Computed values

We ran PBE+D3(BJ) on rhombohedral InGaSSe (R3m) and found that its lattice parameter a is 3.800 angstrom, its c is 24.06 angstrom, its calculated density is 4.894 g cm⁻³ and its average nearest-neighbor distance is 2.510 angstrom.
When hexagonal EuAgAs (P6₃/mmc) is calculated with PET-OMat-S (machine-learned potential), the volume is 24.1 A^3/atom. Experimentally, it has a volume of 23.86 Å³/atom (diffraction).
We ran PBE on Mo2C (Pbcn) and found that its average DOS within approximately ±0.4 eV of the Fermi level is 0.589 states/eV per atom.
We ran PET-OMat-S (machine-learned potential) on Zn2CdHgS4 (P-42m) and found that its volume is 23.2 A^3/atom.
We ran PBE+D3 on rhombohedral PbSnP₂ (R3m) (remark: doubtful) and found that its average electron effective mass is 0.12 m_0.
When triclinic Ti₂SiGeN₄O₂ (P1) (+0.5% biaxial strain parallel to (001)) is calculated with PBEsol, the d_max from Si to its first coordination shell is 1.752 angstrom and the out-of-plane strain normal to (001) is -0.470 %.
When defect chalcopyrite ZnGa2Se4 (I-4) is calculated with PBE, the average electron effective mass is 0.14 m_0.
When tetragonal MnPdF₄ (I4/mcm) is calculated with PBE+U, the magnetic moment per atom is 0.00 μB/atom.
We ran HSE03 on orthorhombic AlB₃N₄ (Imm2) (at 4.5 GPa) and found that its theoretical band-gap energy is 3.33 eV.
When tetragonal PbSnO₂ (P4/nmm) (-0.8% biaxial strain parallel to (001)) is calculated with PBE+D3(BJ), the energy relative to the unstrained structure is 1.181 meV atom⁻¹ and the average in-plane stress (σ_xx + σ_yy)/2 (tensile > 0) is -1.116 GPa.
We ran r²SCAN+rVV10 on tetragonal Ti₂CS₂ (I4/mmm) and found that its lowest ω_opt(Γ) (< 0 if imaginary) is 159.2 cm^-1.
We ran SevenNet-l3i5 (machine-learned potential) on monoclinic ZrO₂ (P2₁/c) (uniaxial [100] strain of +2.4%) and found that its volume is 12.4 A^3/atom. In the lab, unstrained ZrO2 (P21/c) shows a volume of 11.74 Å³/atom (diffraction).
When trigonal ordered CdSe₀.₅Te₀.₅ (P3m1) is calculated with PET-MAD-S 1.6 (machine-learned potential) (remark: without LO-TO splitting), the highest phonon wavenumber at q = 0 (without LO–TO splitting) is 169 cm^-1.
When tetragonal HfWO₅ (I4mm) (at 6 GPa) is calculated with MACE-MPA-0 (machine-learned potential), the volume is 18.9 A^3/atom.
We ran PBE+D3(BJ) on monoclinic Bi₄AsTe₄I (C2/m) (+2% biaxial strain parallel to (100)) and found that its d_max from I to its first coordination shell is 3.335 angstrom and its out-of-plane strain normal to (100) is -2.345 %.
We ran PBE on zinc-blende GaN (F-43m) (+1.5% uniaxial strain along [001]) (remark: without LO-TO splitting) and found that its highest phonon wavenumber at q = 0 (without LO–TO splitting) is 512 cm^-1. Experiment gives unstrained GaN (F-43m) a highest zone-centre phonon of 552 cm⁻¹.
We ran PET-OMat-S+D3(BJ) (machine-learned potential) on trigonal In₃GaSe₃S (P3m1) and found that its lowest ω_opt(Γ) (< 0 if imaginary) is 18.21 cm^-1.
When wurtzite SiC is calculated with PBEsol, the bulk modulus B is 223 GPa. In the lab, SiC (β (cubic), F-43m) shows a bulk modulus of 224 GPa.
When cubic LuAuSn (F-43m) is calculated with r2SCAN, the ΔH_f is -0.89 eV per atom.
We ran r2SCAN on KLaZr2O6 (I-42m) (-3.6% biaxial strain in the (001) plane) and found that its lattice parameter a is 5.539 angstrom, its c is 8.652 angstrom, its calculated density is 5.710 g cm⁻³, its average nearest-neighbor distance is 2.176 angstrom, its min. K–1NN distance is 2.770 angstrom and its d_max from K to its first coordination shell is 3.514 angstrom.
We ran PET-MAD-S 1.6 (machine-learned potential) on cubic TiC (Fm-3m) (at the lattice parameters of VC) and found that its bulk modulus B is 378 GPa. In experiments on TiC (Fm-3m), the bulk modulus is 247 GPa (initial value from lattice parameter compression, shock-based marker pressure scale, high-pressure X-ray diffraction).
When tetragonal Ba₂FeNbO₆ (P4/mmm) (P4/mmm ordering, 33% unlike pairs) is calculated with PET-OMat-S (machine-learned potential), the volume is 14.0 A^3/atom.
When rock-salt SrO is calculated with GLLB-SC (remark: doubtful), the harmonic average of the effective mass of holes over crystal directions is 0.915 m_0.
When orthorhombic SrLaAuSi₃ (Amm2) is calculated with r2SCAN, the volume is 23.1 A^3/atom.